Calculated properties

With DFT-PBE, we obtain for orthorhombic PtV2 (Pnma, #62) (without spin polarization) an atomic volume of 14.4 A^3/atom.
With DFT (r2SCAN), we obtain for Cs4Ag2F13 (Cmmm) an atomic volume of 19.5 A^3/atom.
Calculations on trigonal AlMgPTe (P3m1, #156) with DFT (r2SCAN) yield an atomic volume of 26.0 A^3/atom.
With r2SCAN+U, we obtain for La2MnTcO6 (R-3) an atomic volume of 12.9 A^3/atom.
With r2SCAN+rVV10, we obtain for orthorhombic PtK2Rb2Se5 (Pmma, #51) an atomic volume of 28.8 A^3/atom.
With r2SCAN+rVV10, we obtain for RbZn3Sb3 (Fmmm) an atomic volume of 29.6 A^3/atom.
With r2SCAN+rVV10, we obtain for hexagonal Tl3OBr (P6_3/mmc, #194) an atomic volume of 26.5 A^3/atom.
With r2SCAN+rVV10, we obtain for Bi2TeBr (R-3m) an atomic volume of 35.8 A^3/atom.
With r2SCAN+rVV10, we obtain for K2Ag2SnSe4 (P2/c) an atomic volume of 27.5 A^3/atom. Measurements on K2Ag2SnSe4 (P2/c) find a volume of 27.74 Å³/atom (diffraction).
Calculations on monoclinic TaMn2As2F3 (Cm, #8) with r2SCAN+rVV10 yield an atomic volume of 16.2 A^3/atom.
With r2SCAN+U+rVV10, we obtain for tetragonal CoCs2Cl6 (I4/mmm, #139) an atomic volume of 28.2 A^3/atom.
With DFT (r2SCAN), we obtain for triclinic Eu2HBO5 (P1, #1) an atomic volume of 11.7 A^3/atom.
Calculations on tetragonal SiAs2O5 (I-4, #82) with DFT (r2SCAN) yield an atomic volume of 31.2 A^3/atom.
Calculations on rhombohedral NaBiF6 (sodium hexafluorobismuthate) (R-3, #148) with DFT (r2SCAN) yield an atomic volume of 15.6 A^3/atom. As measured, it has a volume of 16.36 Å³/atom (diffraction).
Calculations on KLaSiSe4 (P21) with DFT (r2SCAN) yield an atomic volume of 29.8 A^3/atom.
Calculations on FeIr3 (Pmm2) with DFT (r2SCAN) yield an atomic volume of 13.8 A^3/atom.